crystal & space group & system & theory & remark & result & experimental value \\
\hline
Ga & R-3m & - & HSE06 hybrid DFT & - & mean atomic volume 18 Å3/atom & Ga (Cmcm): volume 18.63 Å³/atom (220 K, diffraction) \\
monoclinic Ag$_4$Cd$_2$SnGeS$_8$ & Pm & at 1.5 GPa & HSE06 hybrid DFT & - & calculated band gap 1.7 eV & - \\
Ca4MgCdP2As2 & Cm & -0.5% biaxial strain in the (001) plane & PET-MAD-S 1.6 (machine-learned potential) & - & mean atomic volume 24 Å3/atom & - \\
Y6As2Sb3Bi & C2/m & - & DFT (PBEsol) & - & mean atomic volume 27 Å3/atom & - \\
FePt6Ni & P4/mmm & -2% biaxial strain in the (001) plane & PBEsol+SOC & - & net magnetic moment μ 0.6 μB per atom & - \\
1T-niobium(IV) selenide & - & ε_[11$\bar{2}$0] = -2.4%, uniaxial & DFT-LDA & - & mean atomic volume 20 Å3/atom & unstrained NbSe2 (P-6m2): volume 21.56 Å³/atom (diffraction) \\
monoclinic lithium vanadium disulfide & C2/m & - & HSE06 hybrid DFT & - & net magnetic moment μ 0.0 μB per atom & - \\
hexagonal TiAu$_2$ & P6/mmm & - & r2SCAN meta-GGA & - & lowest zone-center optical phonon frequency (negative if imaginary) 37.35 1/cm & - \\
Hg3Zn3S4Se2 & P3m1 & +1.5% uniaxial strain along [11-20], other dimensions held & HSE06 hybrid DFT & - & calculated band gap 0.7 eV & - \\
rhombohedral Sr$_2$AgGa & R3m & - & r2SCAN meta-GGA & - & mean atomic volume 36 Å3/atom & - \\
monoclinic Pb$_4$Sn$_4$S$_2$Te$_5$Se & P2/m & - & HSE06 hybrid DFT & - & calculated band gap 0.3 eV & - \\
tetragonal Mn$_4$WIn$_3$ & P4/mmm & - & MS-B86bl & - & near-Fermi-level density of states (DOS, window half-width ≈ 0.2 eV) 0.788 states/eV per atom; spin polarization near E$_F$ -21.82 %; maximum atom-resolved spin moment 3.370 μ_B & - \\
orthorhombic lanthanum trifluoride & Pmmn & - & DFT-LDA & doubtful & harmonic average of the effective mass of holes over crystal directions 2.069 m_0 & - \\
orthorhombic ZrAl₄GeS₁₀ & Amm2 & (100) plane strained biaxially by +1% & HSE06 hybrid DFT & - & calculated smallest direct gap 1.623 eV & - \\
HfTiTe4 & Imma & - & r2SCAN+D3(BJ) & - & crystallographic density D$_x$ 6.951 g/cm3; ⟨d$_{NN}$⟩ 2.805 Å; lattice constant a 7.867 Å; lattice parameter b 7.996 Å; c-axis length 11.19 Å; shortest Ti–X distance (X any atom) 2.791 Å & - \\
CSe2 & P42/mnm & - & r2SCAN+D3(BJ) & doubtful & harmonic average of the effective mass of holes over crystal directions 1.124 m_0 & - \\